MnFe2Co4Ni5 (Pmmm, orthorhombic), at 8 GPa / DFT-PBEsol / mean atomic volume: 10.2 Å^3/atom
Ga2AlSbAs2 (Imm2) / DFT-PBEsol / bulk elastic modulus: 63 GPa
Mo4Se5Te3 (Pm, monoclinic), -1% biaxial strain in the (001) plane / r2SCAN+D3(BJ)-ATM / calculated smallest direct gap: 1.079 eV
SrIBr (P4/nmm, tetragonal) / DFT-PBE / ΔH_f: -1.99 eV/atom
Sn4Ge3 (C2/m, monoclinic) / WC+SOC / calculated band gap E_g: 0.00 eV
W4Te3S5, sheet, +1.5% biaxial strain in its plane / DFT-PBEsol / density of states N(E) averaged over approximately E_F ± 0.2 eV: 0.199 states/eV per atom / total energy per atom referenced to zero strain: 5.797 meV per atom / average in-plane stress σ_2D (+ tensile, − compressive): 2.062 N/m
SbTaC2 (P3m1, trigonal) / PBE+D3(BJ) / mean atomic volume: 16.9 Å^3/atom
IrSn2 (Fm-3m) / revPBE (remark: without LO-TO splitting) / highest optical phonon frequency at Γ: 148 1/cm
cubic SrTiO3 (Pm-3m), on the lattice of BaTiO3 / DFT-PBE / average nearest-neighbor distance ⟨d_NN⟩: 2.182 angstrom / ⟨d⟩ from the Sr site to its 12 NNs: 2.849 angstrom
NbTiO4 (I-4m2) / DFT-PBE / mass density: 4.523 g/cc / average nearest-neighbor distance ⟨d_NN⟩: 2.004 angstrom / unit cell dimension a: 3.922 angstrom / length of lattice vector c: 9.777 angstrom / ⟨d⟩ from the Ti site to its 6 NNs: 2.018 angstrom
monoclinic HfO2 (P21/c, monoclinic), at 2.5 GPa / HSE06@PBE / calculated band gap E_g: 5.91 eV [expt.: HfO2 (P21/c) at ambient pressure: band gap = 5.9 eV]
KLiAgI3 (Pmm2, orthorhombic) / PBE+D3 / ΔH_f: -1.21 eV/atom
211 MAX phase V2AlC / DFT-PBE / unit cell dimension a: 2.906 angstrom / length of lattice vector c: 13.13 angstrom / mass density: 4.872 g/cc / average nearest-neighbor distance ⟨d_NN⟩: 2.196 angstrom [expt.: a = 2.913, c = 13.14 Å (H phase (Cr2AlC type)), density = 4.87 g/cm³ (MAX phase, single crystal, theoretical density from lattice constants)]
CaF2-type CoSi2, +2.4% biaxial strain in the (001) plane, other dimensions held / DFT-PBE / wavenumber of the lowest-lying optical phonon at the Brillouin zone centre (negative if imaginary): 286.0 1/cm
MgH4ZnO4 (P2/m, monoclinic) / PBE+D3(BJ) (remark: without LO-TO splitting) / highest optical phonon frequency at Γ: 3720 1/cm
MgHg2S2Se (P3m1, trigonal) / HSE06@PBE / calculated band gap E_g: 0.97 eV
Al3GaH12 (R-3m, rhombohedral) / DFT-r2SCAN / bulk elastic modulus: 37 GPa
In3AlP2As2 (R3m, rhombohedral) / DFT-PBE / hole conductivity effective mass (directional harmonic mean): 0.084 m_0
WMoN2 (Pmm2, orthorhombic), -0.75% uniaxial strain along [100] / DFT-r2SCAN / first-shell W bond distance (max.): 2.189 angstrom / average transverse strain: 0.179 %
CuInSSe (Pmm2, orthorhombic), -1.5% uniaxial strain along [100] / DFT-PBEsol / unit cell dimension a: 3.932 angstrom / cell parameter along the b axis: 4.006 angstrom / length of lattice vector c: 5.663 angstrom / mass density: 5.387 g/cc / average nearest-neighbor distance ⟨d_NN⟩: 2.367 angstrom / shortest Se nearest-neighbour distance: 2.411 angstrom
CaB2SnO6 (R-3, rhombohedral), -1.5% biaxial strain in the (10-10) plane / DFT-PBEsol / calculated smallest direct gap: 4.048 eV
Ti4CoNi3Si4 (Pm) / MACE-MPA-0 (machine-learned potential) (remark: without LO-TO splitting) / highest optical phonon frequency at Γ: 395 1/cm
rutile SnO2, +1.12% shear strain between [100] and [001] / DFT-PBE / hole conductivity effective mass (directional harmonic mean): 1.503 m_0
Si2CO6 (C2, monoclinic), +2% uniaxial strain along [010], other dimensions held / HSE06@PBE / calculated band gap E_g: 7.94 eV